Simulation summary

When Ba₂SrMoO₆ (space group #225) is calculated with r2SCAN meta-GGA, the calculated bandgap is 2.5 eV.
We ran r2SCAN meta-GGA on TlMn3Te4 (space group P63/mmc) and found that its E_form is -0.5 eV per atom.
When LiBaBr₃ (space group #176) is calculated with HSEsol, the calculated bandgap is 5.8 eV.
We ran r2SCAN+rVV10 on YO(OH) (space group #31) and found that its density is 4.42 g/cm^3, its formation energy with respect to competing phases is 46 meV per atom and its cohesive energy (E_coh) is 5.96 eV per atom.
When InAs (space group #160) is calculated with DFT (PBE), the E_form is 0.0 eV per atom. In the lab, InAs (F-43m) shows a formation enthalpy of -58.6 kJ/mol (298 K).
We ran DFT (PBE) on Ba₅Cd₂Sb₄O₂ (space group #12) and found that its atomic volume is 31 Å^3/atom. Experiment gives it a volume of 29.47 Å³/atom (200 K, diffraction).
We ran DFT (PBE) on LiMnCoSb (space group F-43m) and found that its maximum atomic magnetic moment μ_max is 3.43 Bohr magnetons, its Js is 0.84 T, its absolute value of the spin polarization at EF is 100 % and its energetic preference for ferromagnetism over the lowest-lying alternative ordering is 82 meV per magnetic atom.
We ran HSEsol on CaCu₂TeBr₂ (space group #12) and found that its net magnetic moment μ is 0.0 μB/atom.
When Ca₃AgRuO₆ (space group #5) is calculated with r2SCAN meta-GGA, the density is 4.61 g/cm^3, the formation energy with respect to competing phases is 101 meV per atom and the cohesive energy (E_coh) is 5.07 eV per atom.
We ran PBEsol+U+V (U and V by linear response) on Ba4Fe3HfO12 (space group Im-3) (element: Fe) and found that its maximum local magnetic moment (PBEsol+U+V) is 3.18 Bohr magnetons.
When MnSbF₈ (space group #5) (bands: r2scan) is calculated with r2SCAN meta-GGA, the frontier d-band width W is 2.03 eV, the maximum hopping amplitude t_max of the frontier d bands is 0.124 eV and the on-site energy spread within the frontier d manifold is 1.72 eV.
We ran r2SCAN meta-GGA on Mn₂CoNi (space group #44) and found that its E_form is -0.1 eV per atom.
When Li₃PtH₆ (space group #167) is calculated with r2SCAN meta-GGA, the density is 4.08 g/cm^3, the cohesive energy (E_coh) is 2.80 eV per atom and the DOS at the Fermi level is 0.197 per eV per atom.
When brownmillerite-type Sr₂Co₂O₅ (space group #46) is calculated with r2SCAN meta-GGA (remark: the magnetic order is undecided), the net magnetic moment μ is 0.1 μB/atom.
When Ta2O5 (space group Pmmn) is calculated with r2SCAN meta-GGA, the net magnetic moment μ is 0.0 μB/atom.
When CaCuGa (space group #62) is calculated with r2SCAN meta-GGA, the E_form is -0.4 eV per atom.